First-principles data

| formula | space group | system | lab value | theory | average volume per atom [Å³ per atom] |
|---|---|---|---|---|---|
| Sr2OTe | P4/nmm, tetragonal | - | - | DFT (PBEsol) | 26.3 |
| FeAs2O | Pmc21, orthorhombic | -2.4% uniaxial strain along [100] | - | rVV10 | 19.3 |
| cooperite (platinum(II) sulfide) | - | -1.5% uniaxial strain along [100] | unstrained PtS (P42/mmc): volume = 18.36 Å³/atom (diffraction) | r2SCAN meta-GGA | 18.5 |
| TaNbCu3In3 | P4mm, tetragonal | - | - | MS-PBEl | 17.0 |
| MoNbNi | Ima2 | - | - | SevenNet-0 (machine-learned potential) | 15.0 |
| Ni2Al | P-62m, hexagonal | - | - | N12 | 11.3 |
| Pb2CdSn3S6 | C2/m, monoclinic | - | - | MS0 | 25.2 |
| CaNi3Al2 | P6/mmm, hexagonal | at 2 GPa | - | r2SCAN meta-GGA | 14.6 |